Calculated properties

* Cd4O5Sn [I4/mmm]: MACE-MPA-0 (machine-learned potential) (remark: without LO-TO splitting) highest optical phonon frequency at Γ 382 1/cm
* NbMoCo3Al3 [Pmm2]: SevenNet-0 (machine-learned potential) ΔH_f -0.31 eV atom⁻¹
* Au2H8Sn [P-1], +1.6% [100] uniaxial strain, lateral dimensions fixed: r2SCAN-L (remark: doubtful: the average over energy may be far from the value at the Fermi level itself, and can even change the other way) near-Fermi-level density of states (DOS, window half-width ≈ 0.4 eV) 0.036 states/eV per atom
* C6H9BF3NO [P21/c]: r2SCAN+D3(BJ) average volume per atom 8.8 Å3/atom; vs experimental value: volume 9.22 Å³/atom (98 K, diffraction)
* manganese aluminum [P4/mmm], -2.25% [001] uniaxial strain, lateral dimensions fixed: PBEsol+SOC near-Fermi-level density of states (DOS, window half-width ≈ 0.2 eV) 0.548 states/eV per atom, largest atomic spin magnetic moment 2.211 μ_B, largest absolute orbital contribution to an atom's magnetic moment 0.030 μ_B; vs experimental value: unstrained MnAl (τ, P4/mmm): ordered moment 1.94 μB (for Mn)
* MgRuO4 [I41/amd]: DFT-HSE06 threshold energy for strong absorption (10 per micrometer) 2.579 eV, reflectance R at λ = 589 nm 17.05 %, real part of the complex refractive index at 589 nm 2.406, extinction coefficient k at 589 nm 0.001, real part of the complex refractive index at 193 nm 2.329, extinction coefficient k at 193 nm 1.092
* Be2S3Zn [Cc]: DFT-HSE06 threshold energy for strong absorption (10 per micrometer) 5.616 eV, reflectance R at λ = 589 nm 15.32 %, real part of the complex refractive index at 589 nm 2.287, extinction coefficient k at 589 nm 0.000, real part of the complex refractive index at 193 nm 3.538, extinction coefficient k at 193 nm 0.673
* GaPPd5 [P4/mmm]: DFT-r2SCAN bulk modulus B_0 181 GPa